Calculated properties

DFT (r2SCAN) gives rhombohedral In<sub>2</sub>Ga<sub>3</sub>P<sub>2</sub>Sb<sub>3</sub> [R3m] a volumetric mass density of 5.198 g/cc, a nearest-neighbor distance averaged over all atoms of 2.567 angstrom, a lattice parameter a of 4.270 angstrom, a c lattice constant of 52.56 angstrom and an average Ga-site bond length (4 nearest neighbors) of 2.591 angstrom. DFT (r2SCAN) predicts that rhombohedral Y<sub>2</sub>Se<sub>3</sub> (diyttrium triselenide) [R-3] has a volumetric mass density of 4.625 g/cc, a nearest-neighbor distance averaged over all atoms of 2.831 angstrom, a lattice parameter a of 7.142 angstrom, a c lattice constant of 20.23 angstrom and an average Y-site bond length (6 nearest neighbors) of 2.870 angstrom. When Y2Se3 (Fddd) is measured, the density is 5.13 g/cm³. DFT (r2SCAN) gives orthorhombic Mo<sub>2</sub>TiVO<sub>8</sub> [Cmmm] (remark: not the ground state) a volumetric mass density of 5.464 g/cc, a nearest-neighbor distance averaged over all atoms of 1.951 angstrom, a lattice parameter a of 6.575 angstrom, a lattice parameter b of 6.756 angstrom, a c lattice constant of 5.729 angstrom and an average Mo-site bond length (6 nearest neighbors) of 1.996 angstrom. DFT (r2SCAN) predicts that cubic TiFe<sub>2</sub>Si [Fm-3m] has a volumetric mass density of 6.915 g/cc, a nearest-neighbor distance averaged over all atoms of 2.446 angstrom, a lattice parameter a of 5.649 angstrom and an average Si-site bond length (8 nearest neighbors) of 2.446 angstrom. Experiment gives TiFe2Si (Fm-3m) a = 5.72 Å (film, X-ray diffraction). DFT (r2SCAN) gives hexagonal W<sub>3</sub>Te<sub>4</sub> [P6<sub>3</sub>/m] a volumetric mass density of 10.27 g/cc, a nearest-neighbor distance averaged over all atoms of 2.735 angstrom, a lattice parameter a of 10.58 angstrom, a c lattice constant of 3.542 angstrom and an average W-site bond length (5 nearest neighbors) of 2.716 angstrom. DFT-PBEsol gives MnFe8Co3Pt4 [P4mm] a volumetric mass density of 12.47 g/cc, a nearest-neighbor distance averaged over all atoms of 2.490 angstrom, a lattice parameter a of 2.702 angstrom, a c lattice constant of 26.62 angstrom and an average Pt-site bond length (12 nearest neighbors) of 2.670 angstrom. DFT-PBEsol gives CoPt3 [Pmmn] a volumetric mass density of 18.97 g/cc, a nearest-neighbor distance averaged over all atoms of 2.680 angstrom, a lattice parameter a of 4.445 angstrom, a lattice parameter b of 5.393 angstrom, a c lattice constant of 4.705 angstrom and an average Pt-site bond length (12 nearest neighbors) of 2.713 angstrom. DFT-PBEsol gives tetragonal MnIr<sub>5</sub>Al<sub>4</sub> [P4/mmm] a volumetric mass density of 13.88 g/cc, a nearest-neighbor distance averaged over all atoms of 2.576 angstrom, a lattice parameter a of 2.999 angstrom, a c lattice constant of 14.95 angstrom and a first-shell ⟨d⟩ at the Ir site of 2.690 angstrom. DFT-PBEsol gives MnGeF6 [P-1] a volumetric mass density of 3.777 g/cc, a nearest-neighbor distance averaged over all atoms of 1.851 angstrom, a lattice parameter a of 5.212 angstrom, a lattice parameter b of 5.214 angstrom, a c lattice constant of 5.423 angstrom and an average Ge-site bond length (6 nearest neighbors) of 1.817 angstrom. r2SCAN+D3(BJ) gives trigonal TaMo<sub>3</sub>Se<sub>7</sub>Te [P3m1] a volumetric mass density of 7.420 g/cc, a nearest-neighbor distance averaged over all atoms of 2.561 angstrom, a lattice parameter a of 3.371 angstrom, a c lattice constant of 26.13 angstrom and an average Ta-site bond length (6 nearest neighbors) of 2.575 angstrom. DFT (r2SCAN) gives tetragonal Ru<sub>4</sub>AgPt<sub>3</sub>Al<sub>8</sub> [I4/mmm] a volumetric mass density of 9.898 g/cc, a nearest-neighbor distance averaged over all atoms of 2.594 angstrom, a lattice parameter a of 8.401 angstrom, a c lattice constant of 6.243 angstrom and an average Ag-site bond length (8 nearest neighbors) of 2.653 angstrom. hybrid DFT (HSE06) predicts that BaBe2CdB2O6F2 [P-3] has a volumetric mass density of 4.623 g/cc, a nearest-neighbor distance averaged over all atoms of 1.609 angstrom, a lattice parameter a of 4.676 angstrom, a c lattice constant of 8.030 angstrom and an average Cd-site bond length (6 nearest neighbors) of 2.323 angstrom.